Simulation summary

orthorhombic ZrFeH2 (zirconium iron hydride) (Cmmm, #65) / PBE (remark: doubtful) / volume 9 Å³ per atom
MgCd4Te5 (Imm2) / PBE / mean electron effective mass 0.08 electron masses
rhombohedral MgInAlO4 (magnesium indium aluminum oxide) (R3m, #160) / PBE / lattice constant a 3.316 Å / lattice constant c 25.40 Å / density 4.739 g/cm³ / mean distance to the nearest neighbour 1.960 Å / shortest distance from Al to its first shell of neighbours 1.871 Å / longest distance from Al to its first shell of neighbours 1.915 Å
tetragonal CdZnO2 (cadmium zinc oxide) (P4/mmm, #123) / AM05 (remark: doubtful) / density of states within about 0.2 eV of the Fermi level 0.041 states/eV per atom
cubic Na3SbS4 (I-43m, #217) / GW (G₀W₀@PBE) / calculated smallest direct gap 3.407 eV
rhombohedral InGaTe2 (indium gallium telluride) (R-3m, #166) / PBEsol / density of states within about 0.2 eV of the Fermi level 0.418 states/eV per atom / mean Fermi velocity 9.363 10⁵ m/s / Drude plasma energy (mean over directions) 6.602 eV / Drude plasma energy (in the basal plane) 6.677 eV / Drude plasma energy (along c) 6.450 eV / resistivity times mean free path, ρλ (mean over directions) 12.08 10⁻¹⁶ Ω m²
monoclinic BiMn2VO7 (bismuth manganese vanadium oxide) (Cm, #8), +1% biaxial strain in the (001) plane / PBE (remark: doubtful) / hole mass (harmonic mean over directions) 1.330 m_e
trigonal Al3SbAs2 (P3m1, #156) / PET-OMAD-S+D3(BJ) (machine-learned potential) / shear modulus (Hill average) 32.18 GPa / Young's modulus (Hill average) 82.71 GPa / elastic constant C11 111.0 GPa / elastic constant C12 41.46 GPa / elastic constant C13 36.76 GPa / elastic constant C33 125.5 GPa
tetragonal TiHfCN (P4/mmm, #123) / PBE / elastic Debye temperature 673.6 K
trigonal MgCd2ZnO4 (magnesium cadmium zinc oxide) (P3m1, #156), -3% biaxial strain in the (0001) plane / PBEsol / energy relative to the unstrained cell 11.54 meV/atom / mean in-plane stress, positive in tension -4.440 GPa
cubic SiO2 (Fd-3m, #227), +2.4% uniaxial strain along [001] / LDA / calculated smallest direct gap 5.194 eV [measured: unstrained SiO2 (P42/mnm): optical gap = 8.75 eV (single crystal, 290 K, optical absorption threshold)]
orthorhombic Au-Ag-In compound AuAg9In2 (Cmmm, #65) / PET-MAD-S 1.6 (machine-learned potential) / shear modulus (Hill average) 24.91 GPa / Young's modulus (Hill average) 67.78 GPa / Poisson's ratio (Hill average) 0.361 / longitudinal speed of sound in a polycrystal 3.267 km/s / transverse speed of sound in a polycrystal 1.526 km/s / elastic Debye temperature 194.9 K